Calculated properties

Mo2SSe2Te (P3m1), Sb substituting for Te, 1 in 4 by PBE+D3(BJ) => theoretical maximum bandgap in the neighbourhood of the Fermi energy 0.244 eV, theoretical energy gap between occupied and unoccupied states 0.000 eV
face-centered cubic metallic silver(1 1 0) surface, d$_{slab}$ = 4.4 Å by EAM (force field) => surface energy σ 1.03 J/m2; vs experiment: Ag (Fm-3m): mean surface energy = 1.12 J/m² (polycrystal)
Ta$_5$NbN$_6$ (No. 189) by MACE-MPA-0 (machine-learned potential) (remark: without LO-TO splitting) => highest Γ-point phonon frequency 502 1/cm
TaWC (No. 156), point defect Ta$_{W}$[0], 27-atom cell, μ$_i$ = μ$_i$(pure element) by WC (remark: doubtful: it includes the strain energy of another functional's geometry) => formation energy E$_f$ -0.86 eV
YScInN3 (I4mm), (110) surface, 9.5 Å film by PBEsol => electron affinity (EA) 3.10 eV
rock-salt ScN (Fm-3m), (001) surface, 6.7 Å film by PBEsol => surface energy σ 1.36 J/m2
ScSbSe$_2$Te (No. 160), sheet, 1 layer thick by LDA => cleavage energy E$_{cl}$ 0.46 J/m2
HfTiCO (R3m), Sn substituting for Ti, 1 in 7 by PBE (remark: doubtful: it includes the strain energy of another functional's geometry) => substitutional energy 4.61 eV
Na2CdSnS4 (I-42m), (001) surface, 16.4 Å film by PBE+D3(BJ) => ionization energy 6.20 eV
HfZrSSe3 (Pm), sheet, 1 layer by LDA (remark: doubtful: it includes the strain energy of another functional's geometry) => heat of formation -1.37 eV/atom
β-elemental tin(1 0 0) surface (No. 141), d$_{slab}$ = 17.3 Å by PBE+SOC => theoretical E$_g$ 0.00 eV; vs experiment: bulk Sn (I41/amd): band gap = 0 eV (a metal, no gap)
alpha-quartz silicon(IV) oxide by LDA => average volume per atom 11.8 A^3/atom; vs experiment: volume = 12.56 Å³/atom (diffraction)
B1 cadmium monoxide(0 0 1) surface, d$_{slab}$ = 9.4 Å by r²SCAN+D3(BJ) (remark: doubtful: it includes the strain energy of another functional's geometry) => surface energy σ 0.97 J/m2; vs experiment: CdO (Fm-3m): mean surface energy = 0.5 J/m² (rough surface enthalpy from heat of dissolution of powder, heat of solution calorimetry)
Ta$_6$Fe$_7$ (No. 166) by r2SCAN (remark: doubtful) => average volume per atom 14.3 A^3/atom
iron monoxide (FeO) (No. 131), (1 0 1) surface, d$_{slab}$ = 9.7 Å by revPBE (remark: not the ground state; doubtful: it includes the strain energy of another functional's geometry) => surface energy σ 0.47 J/m2
GaAlO$_3$(11$\bar{2}$0) surface (No. 161), d$_{slab}$ = 4.9 Å by PBE => average nearest-neighbor distance 1.847 Å, vertical distance between the film's topmost and bottommost nuclei 4.330 Å, shortest interatomic contact 1.771 Å
Hg$_3$SeTe$_2$(1 0 0) surface (No. 119), d$_{slab}$ = 6.8 Å by PBEsol => ionization energy 4.95 eV
Mg$_2$SnZn$_3$S$_3$Se$_3$(10$\bar{1}$0) surface (No. 157), d$_{slab}$ = 6.0 Å by HSE06@PBE => electron affinity (EA) 3.41 eV
TaW2ZrSe8 (Pmm2) by MACE-MPA-0 (machine-learned potential) (remark: doubtful: it includes the strain energy of another functional's geometry) => heat of formation -0.75 eV/atom
Ga$_3$PAs$_2$ (No. 156), point defect P$_{As}$[0] (site 1 of 2), in-plane biaxial strain of -0.75%, (0001) orientation (pseudocubic {111}), 24-atom simulation cell, elemental phases as reference by vdW-DF2 (remark: doubtful: it includes the strain energy of another functional's geometry) => formation energy E$_f$ -0.40 eV
Co$_3$InSnS$_2$ (No. 166), point defect P$_{Sn}$, 1 of 4 replaced by PBEsol (remark: doubtful: the moment doesn't fit the electron count, so bands are partly filled on this k-mesh) => cell spin magnetic moment 0.790 Bohr magnetons, largest atomic spin magnetic moment 0.082 Bohr magnetons
PtCuAl2 (P4mm), Ni substituting for Pt, 1 in 8 by BLYP (remark: doubtful: it includes the strain energy of another functional's geometry) => substitutional energy 0.58 eV
yttrium monoaluminate (YAlO$_3$) (No. 167) by r2SCAN (remark: doubtful: the cell is unstable against strain in DFT) => single-crystal elastic constant C44 125.2 GPa, VRH Poisson's ratio 0.266, longitudinal sound speed in the polycrystalline material 8.249 km/s, transverse elastic wave velocity in the polycrystal 4.657 km/s, Θ$_D$ (elastic) 713.6 K; vs experiment: YAlO3 (Pnma): longitudinal speed of sound = 8.13 km/s (at room temperature, from the elastic moduli and density); YAlO3 (perovskite structure, Pnma): transverse speed of sound = 4.57 km/s (polycrystal)
TlTi$_5$Se$_8$ (No. 12), point defect V$_{Ti}$[0] (site 2 of 3), 28-atom cell, μ$_i$ = μ$_i$(pure element) by PBE => formation energy E$_f$ 2.24 eV